PbTiO2S in P4/mmm was studied in HSE06, where its computed electronic band gap equals 0.80 eV.
Within LDA, trigonal GaAl<sub>2</sub>N<sub>3</sub> in P3m1, trigonal (ordered, space group P3m1, 17% unlike pairs) is found to have an atomic volume of 10.5 A^3/atom.
Within PBE, Sc3Y2Al3N8 in Cm (-0.8% biaxial strain in the (010) plane) is found to have an average electron effective mass of 0.43 mₑ.
Within HSE06@PBE, monoclinic SiGe in Cm, monoclinic ((010) in-plane biaxial strain of -2%) is found to have a computed E<sub>g</sub> (direct) of 0.987 eV.
Within LDA, vacancy-ordered double perovskite rubidium hexachloropalladate is found to have a refractive index difference n<sub>e</sub> − n<sub>o</sub> of 0.000.
Within PBEsol, monoclinic PdNiSi<sub>2</sub> in P2<sub>1</sub>/m, monoclinic ((001) in-plane biaxial strain of +0.5%) is found to have a largest Pd–ligand distance in the first coordination shell of 2.827 Å and a (001) out-of-plane strain of -0.611 %.
Within HSE06@PBE, GaBNP in P-6m2 (+1% biaxial strain in the (0001) plane, other dimensions held) is found to have a computed E<sub>g</sub> (direct) of 1.381 eV.
rhombohedral Mn<sub>2</sub>SSe in R-3m, rhombohedral ((11-20) in-plane biaxial strain of +3.6%) was studied in PBEsol (remark: not the ground state), where its magnetic moment equals 2.16 μ_B/atom.
Within PBEsol, Zr<sub>2</sub>CAl MAX phase is found to have a K<sub>0</sub> of 132 GPa.
trigonal Cd<sub>6</sub>S<sub>3</sub>SeTe<sub>2</sub> in P3m1, trigonal (+1.5% uniaxial deformation along [11-20]) was studied in Stillinger-Weber (force field), where its atomic volume equals 28.3 A^3/atom.
Within PBEsol, Ni3Ag3Sn2 in Amm2 is found to have a largest Ni–ligand distance in the first coordination shell of 3.070 Å.
Within r²SCAN+D3(BJ), Pt3TeSSe4 in Cm (at p = 3 GPa) is found to have a lattice parameter a of 11.79 Å, a unit-cell parameter b of 3.744 Å, a unit-cell parameter c of 8.182 Å, a theoretical density of 9.782 g/cc, an avg. NN distance r<sub>NN</sub> of 2.487 Å and a minimum distance from Se to its nearest neighbors of 2.504 Å.
Within r²SCAN, hexagonal AuHg in P6<sub>3</sub>/mmc, hexagonal is found to have an electronic density of states near the Fermi level (within about 0.2 eV) of 0.226 states/eV per atom and an avg. Fermi velocity v<sub>F</sub> of 12.14 10⁵ m/s.
orthorhombic In<sub>2</sub>Ga<sub>2</sub>P<sub>3</sub>Sb in Cmm2, orthorhombic (ordered variant in Ima2) was studied in PET-OMat-S+D3(BJ) (machine-learned potential), where its atomic volume equals 24.9 A^3/atom.
tetragonal Sr<sub>4</sub>Bi<sub>2</sub>O in I4/mmm, tetragonal was studied in PBE+D3(BJ) (remark: doubtful: it includes the strain energy of another functional's geometry), where its ΔH<sub>f</sub> equals -1.65 eV/atom.
trigonal In<sub>2</sub>AlN<sub>3</sub> in P3m1, trigonal ((10-10) in-plane biaxial strain of -1%) was studied in WC, where its computed E<sub>g</sub> (direct) equals 0.285 eV.
Within PET-MAD-S 1.6 (machine-learned potential), a two-dimensional (2D) nanosheet of ZrSnS<sub>4</sub> (uniaxial ΔL/L<sub>0</sub> = +0.8% along the in-plane direction orthogonal to a shortest lattice vector) is found to have a frequency of the lowest Γ-point optical mode (negative values denote imaginary frequencies) of 56.23 cm⁻¹.
Within r²SCAN0, orthorhombic lanthanum dititanate in Cmc2<sub>1</sub>, orthorhombic is found to have a computed E<sub>g</sub> (direct) of 5.744 eV. As measured, La2Ti2O7 (monoclinic perovskite, P21) has a band gap of 3.8 eV.
Within PBEsol, rhombohedral HfTi<sub>3</sub>MoN<sub>5</sub> in R3m, rhombohedral is found to have an electronic density of states near the Fermi level (within about 0.2 eV) of 0.464 states/eV per atom.
Within MACE-MPA-0 (machine-learned potential), orthorhombic Li<sub>4</sub>SiO<sub>4</sub> (lithium orthosilicate) in Cmcm, orthorhombic is found to have an atomic volume of 9.5 A^3/atom.
Within PBEsol+D3(BJ), copper aluminate spinel (remark: doubtful: it includes the strain energy of another functional's geometry) is found to have a ΔH<sub>f</sub> of -2.30 eV/atom. In experiments on it, the formation enthalpy is -2.6984 eV/atom (298 K).
Within r²SCAN, orthorhombic NaYZr<sub>2</sub>O<sub>6</sub> in Pmm2, orthorhombic (same cell size and shape as NaLaZr<sub>2</sub>O<sub>6</sub>) is found to have a computed electronic band gap of 3.95 eV.
cubic potassium hexachlorostannate was studied in PBEsol, where its atomic volume equals 27.1 A^3/atom. Experimentally, it has a volume of 27.64 Å³/atom (diffraction).
orthorhombic In<sub>2</sub>ClI in Amm2, orthorhombic was studied in rVV10, where its directionally averaged hole effective mass (harmonic mean) equals 0.338 mₑ.